{"formula": "ZnSnN2", "sg": "No. 26", "xc": "r²SCAN+rVV10", "volume [Å³ per atom]": 13}
{"formula": "Be7SiB2C2", "sg": "No. 227", "xc": "r²SCAN", "volume [Å³ per atom]": 8}
{"formula": "Na3Mn2P3", "sg": "No. 14", "xc": "r²SCAN", "volume [Å³ per atom]": 19}
{"formula": "BeSn2N2", "sg": "No. 4", "xc": "r²SCAN+rVV10", "volume [Å³ per atom]": 16}
{"formula": "Y3Hf5Si5", "sg": "No. 127", "xc": "r²SCAN", "volume [Å³ per atom]": 20}
{"formula": "MgCoSb2", "sg": "Pnma", "xc": "r²SCAN+rVV10", "volume [Å³ per atom]": 20}
{"formula": "Fe3OF7", "sg": "P2/m", "xc": "r²SCAN+U", "volume [Å³ per atom]": 13}
{"formula": "Li26AgBi9", "sg": "No. 193", "xc": "r²SCAN+rVV10", "volume [Å³ per atom]": 21}
{"formula": "Li3Fe2(PO4)3", "sg": "R-3", "observed": "volume = 11.19 Å³/atom (diffraction)", "xc": "r²SCAN+U", "volume [Å³ per atom]": 11}
{"formula": "La2VTe4", "sg": "No. 12", "xc": "r²SCAN+rVV10", "volume [Å³ per atom]": 30}
{"formula": "santarosaite (CuB2O4)", "observed": "volume = 8.82 Å³/atom (diffraction)", "xc": "r²SCAN+U", "volume [Å³ per atom]": 9}
{"formula": "SrTiO", "sg": "No. 2", "case": "treated as non-magnetic", "xc": "r²SCAN", "volume [Å³ per atom]": 17}
{"formula": "GeSi2Te5", "sg": "No. 12", "xc": "r²SCAN+rVV10", "volume [Å³ per atom]": 34}
{"formula": "VAg2As2", "sg": "No. 166", "xc": "r²SCAN+rVV10", "volume [Å³ per atom]": 18}
{"formula": "YAu2InSe5", "sg": "No. 2", "xc": "r²SCAN+rVV10", "volume [Å³ per atom]": 28}
{"formula": "AuAlSi2", "sg": "No. 44", "xc": "r²SCAN", "volume [Å³ per atom]": 20}
{"formula": "Ti4Fe16AlSi11", "sg": "No. 139", "xc": "r²SCAN", "volume [Å³ per atom]": 11}
{"formula": "Y3AlN4", "sg": "P-421c", "xc": "r²SCAN", "volume [Å³ per atom]": 14}
{"formula": "Li3AlN2", "sg": "No. 206", "observed": "volume = 8.87 Å³/atom (diffraction)", "xc": "r²SCAN", "volume [Å³ per atom]": 9}
{"formula": "TiSnSi", "sg": "No. 63", "xc": "r²SCAN", "volume [Å³ per atom]": 19}
{"formula": "Cs4SnTe4", "sg": "No. 121", "xc": "r²SCAN+rVV10", "volume [Å³ per atom]": 50}
{"formula": "CaSn2As2", "sg": "No. 166", "xc": "r²SCAN+rVV10", "volume [Å³ per atom]": 26}
{"formula": "MnAl2Ge2", "sg": "No. 164", "xc": "r²SCAN", "volume [Å³ per atom]": 19}
{"formula": "Hg6SiPo4S4", "sg": "F-43m", "xc": "r²SCAN+rVV10", "volume [Å³ per atom]": 31}